Calculated properties

Calculations on cadmium telluride (CdTe) (+1.5% biaxial strain parallel to (001), zero out-of-plane strain) with WC yield a theoretical bandgap of 0.50 eV. In the lab, unstrained CdTe (zinc blende, F-43m) shows a band gap of 1.47 eV (298 K).
Calculations on ordered Si$_{0.5}$Ge$_{0.5}$ (space group #187) with GW (G₀W₀@PBE) yield a theoretical bandgap of 0.86 eV. When Si0.5Ge0.5 (alloy, amorphous) is measured, the optical gap is 1.43 eV (film, hydrogenated a-Si,Ge:H, about 50 at.% Ge, magnetron sputtered, Tauc plot).
Calculations on cubic Li$_{3}$Sb (+0.5% [111] uniaxial strain) with HSE06@PBE yield a theoretical bandgap of 1.20 eV. In experiments on unstrained Li3Sb (β, Fm-3m), the band gap is 1.25 eV.
Calculations on ordered AlSb$_{0.5}$P$_{0.5}$ (space group #156) with DFT (PBEsol) yield a theoretical bandgap of 0.23 eV.
With PBE0@PBE, we obtain for inverse perovskite LiBaF$_{3}$ (8 GPa) a theoretical bandgap of 9.78 eV. As measured, LiBaF3 (Pm-3m) at ambient pressure has a band gap of 9.8 eV.
With HSE06 hybrid DFT, we obtain for YScN2 (space group P3m1) (on the lattice of YAlN2) a theoretical bandgap of 3.89 eV.
With PBE0, we obtain for yttrium scandium aluminum nitride (YScAlN$_{3}$) (space group #156) a theoretical bandgap of 2.03 eV.
With vdW-DF2, we obtain for L21 ScPd$_{2}$Al a theoretical bandgap of 0.00 eV.
With DFT-LDA, we obtain for WCu2Pt (space group P4/mmm) a theoretical bandgap of 0.00 eV.
Calculations on Cd$_{2}$ZnSeTe$_{2}$ (space group #119) with DFT (PBEsol) yield a theoretical bandgap of 0.55 eV.
Calculations on fluorite-type LaH2 (space group Fm-3m) (+2% biaxial strain in the (001) plane) with DFT-LDA yield a theoretical bandgap of 0.00 eV. When unstrained LaH2 (Fm-3m) is measured, the band gap is 0 eV (metallic, no gap).
Calculations on Ag2Cd (space group R-3m) (on the lattice of Ag2In) with revPBE yield a theoretical bandgap of 0.00 eV.